Computed values

Zn (R-3m), Cd substituting for Zn (site 1 of 2), 16.7% Cd; r2SCAN+SOC; DOS near EF (about ±0.4 eV): 0.250 states/eV per atom
Ta₇Ru₆B₈ (P6/m), C replacing B (6-fold site), 1/16 substitution; MS-B86bl; DOS near EF (about ±0.4 eV): 0.394 states/eV per atom
Zr3Ag (Pm-3n), Cd substituting for Ag, 1 in 8; PBEsol; DOS near EF (about ±0.4 eV): 1.121 states/eV per atom
La₂GaAl₄Si (Amm2); PBEsol (remark: doubtful); DOS near EF (about ±0.4 eV): 0.326 states/eV per atom; ΔE_mix vs. Amm2 La₂GaAl₅ and Amm2 La₂GaSi₅: -25.74 meV per atom
La2NiCuGe4 (C2); r2SCAN+rVV10+SOC; DOS near EF (about ±0.4 eV): 0.334 states/eV per atom
Nb₃Mo (Fm3̄m), neutral Nb vacancy (next to 8 Nb), supercell size: 32 atoms; HSE06; DOS near EF (about ±0.4 eV): 0.893 states/eV per atom
LuB₂C (Pbam), N replacing C, 1/8 substitution; optB88-vdW; DOS near EF (about ±0.4 eV): 0.191 states/eV per atom
Ta₄Pt (P1̄); rVV10; DOS near EF (about ±0.4 eV): 0.776 states/eV per atom
PtPdCu6 (P4/mmm), neutral Pd-on-Pt antisite, 32-atom cell; MS-B86bl; DOS near EF (about ±0.4 eV): 0.442 states/eV per atom
Hf2Zr2Al3 (P6/mmm); WC; DOS near EF (about ±0.4 eV): 0.590 states/eV per atom
Cu3Au-type VIr₃; MVS; DOS near EF (about ±0.4 eV): 0.608 states/eV per atom
Ag₈Sn₃ (C2/m), Al replacing Sn (next to 11 Ag and 1 Sn), 1/9 substitution; r²SCAN; DOS near EF (about ±0.4 eV): 0.288 states/eV per atom
TiAu₂ (I4/mmm), Pb replacing Au, 1/18 substitution; r²SCAN; DOS near EF (about ±0.4 eV): 0.590 states/eV per atom; spin polarisation near the Fermi level: 50.02 %; net spin magnetization integrated over the cell: 6.782 μB; maximum spin magnetic moment on a single atom: 0.863 μB
BaMg₆Zn₄ (P6̄m2); PBEsol; DOS near EF (about ±0.4 eV): 0.412 states/eV per atom
Ta₃B₄ (Immm), vanadium replacing Ta (12-fold site), 1/15 substitution; HSE06; DOS near EF (about ±0.4 eV): 0.240 states/eV per atom
Au₂Cu (I4/mmm); HISS (remark: doubtful: the cells may differ in a second way, such as a distortion that only some of them made, so their differences needn't come from the stated change); DOS near EF (about ±0.4 eV): 0.222 states/eV per atom
Mg9LaRh3 (P-1), neutral Rh vacancy (next to 10 Mg), 26-atom cell; rev-vdW-DF2; DOS near EF (about ±0.4 eV): 0.615 states/eV per atom
ScBiSe (P4/nmm), neutral O interstitial, 24-atom cell; LDA; DOS near EF (about ±0.4 eV): 0.409 states/eV per atom
MnAuSb (F-43m); PBEsol; DOS near EF (about ±0.4 eV): 0.612 states/eV per atom; spin polarisation near the Fermi level: -55.82 %; maximum spin magnetic moment on a single atom: 4.086 μB; MAE (positive for easy axis): 0.000 meV per atom; K_MCA (> 0 for an easy axis): 0.000 MJ/m³; orbital magnetic moment of the most magnetic element: 0.020 μB; vs observed: ordered moment = 4.2 μB (for Mn)
ScTiPd₂ (P4/mmm); PBEsol; DOS near EF (about ±0.4 eV): 1.144 states/eV per atom
Sc4Ge2Sb (I-42d); optB88-vdW; DOS near EF (about ±0.4 eV): 0.774 states/eV per atom
Ir₅InAl₄ (P4/mmm), Cd replacing In, 1/4 substitution; r2SCAN+SOC; DOS near EF (about ±0.4 eV): 0.212 states/eV per atom
Hf₄Co₇Ge₆ (Im3̄m); r²SCAN; DOS near EF (about ±0.4 eV): 0.486 states/eV per atom
anti-ThCr2Si2-type La₂BiO₂; r²SCAN; DOS near EF (about ±0.4 eV): 0.166 states/eV per atom